When La2ZrO5 in Pnma, #62 (temperature: 300, mass of: Zr, mass: 47.9) is calculated with Boltzmann equation in the hybrid HSE06, with Zr's mass set to 47.9, the κC/(κP + κC) at T = 300 K (phonon BTE, HSE06, mass substitution on one element) is 10.60 %, the four-phonon scattering fraction for heat-carrying phonons at 300 K (BTE, HSE06, one element's mass changed) is 3.6 %, the Λ50% of κL accumulation (300 K, BTE, HSE06, one element's mass changed) is 54.3 nm, the lattice thermal conductivity along the a axis at 300 K from the Boltzmann transport equation using HSE06, with the mass of one element altered is 3.39 W m⁻¹ K⁻¹, the lattice thermal conductivity along the b axis at 300 K from the Boltzmann transport equation in HSE06 with the atomic mass of one element changed is 6.69 W m⁻¹ K⁻¹ and the c-axis lattice thermal conductivity κl at T = 300 K from Boltzmann transport with the HSE06 hybrid functional and a modified mass for one element is 3.51 W m⁻¹ K⁻¹.
We ran r2SCAN with independent particles and r2SCANh's gap, at long wavelengths on ZnInGaSe4 in I-4, #82 (gap: own, wavelength: 589, thickness: 500) and found that its zero-frequency IPA refractive index n(0) is 2.53 and its Δn(ω→0) in the IPA is 0.003.
When KBaGa in P-3m1, #164 is calculated with DFT (r2SCAN), the modulus of elasticity in shear is 5 GPa and the E-modulus is 14 GPa.
When SrTa2N3 in P6_3/mcm, #193 is calculated with DFT (r2SCAN), the formation energy is -1.07 eV/atom.
We ran r2SCAN+rVV10 on AgCd2InSe4 in I-42m and found that its electron DOS mass is 0.08 mₑ, its hole density-of-states effective mass is 0.80 mₑ, its closest approach in energy of the next band to the lowest conduction band in the vicinity of the CBM is 2.26 eV, its minimum directional electron effective mass is 0.08 mₑ, its largest principal value of the conduction-band effective mass tensor is 0.09 mₑ and its splitting between the spin-up and spin-down conduction band minima is 0.00 eV.
When In3Sb5O12 in I-43m, #217 is calculated with DFT (r2SCAN), the net magnetization is 0.00 μB/atom.
When AcOCl in P4/nmm, #129 is calculated with DFT (r2SCAN), the average volume per atom is 21.6 Å³/atom. Measurements on it find a volume of 21.31 Å³/atom (diffraction).
We ran DFT-PBEsol on Hf3O in R-3c, #167 and found that its modulus of elasticity in shear is 83 GPa and its E-modulus is 212 GPa.
When CaRuO4 in P2/c, #13 is calculated with DFT (r2SCAN), the net magnetization is 0.00 μB/atom.
When CuInSiSe4 in I-4, #82 is calculated with r2SCAN+rVV10, the theoretical density is 5.03 g/cm3, the energy above the convex hull of competing phases is -2 meV/atom and the atomisation energy per atom is 3.73 eV/atom.
We ran anisotropic Eliashberg theory in r2SCAN on Sc3Ni4Ge4 in Immm, #71 and found that its anisotropic Eliashberg Tc with the r2SCAN functional (incl. SOC correction, if any) is 0.0 K.
When TiMo in Pm-3m, #221 is calculated with Meep, on r2SCAN, the dense-line contrast of the mask is 91.4 % and the mask's best-focus shift between two pitches is 15.2 nm.
When Sr2ZnSi in P2_1/m, #11 is calculated with DFT (r2SCAN), the theoretical density is 3.79 g/cm3, the energy above the convex hull of competing phases is 29 meV/atom, the atomisation energy per atom is 2.82 eV/atom and the N(EF) is 0.09 per eV per atom.
We ran r2SCAN+rVV10, averaged at 300 K on Ca3AlSb3 in Pnma, #62 and found that its ⟨mh*⟩ is 0.44 mₑ.
When ordered Ge0.5Si0.5O2 in P3_121, #152 (temperature: 300, grain: 20) is calculated with DFT (r2SCAN), the κL along c at 300 K (r2SCAN-BTE) is 9.66 W m⁻¹ K⁻¹.
When the (01-1) surface of Ag2CdZn3Ga2Se8 in P1 is calculated with DFT (r2SCAN), the surface energy σ is 0.29 J/m2.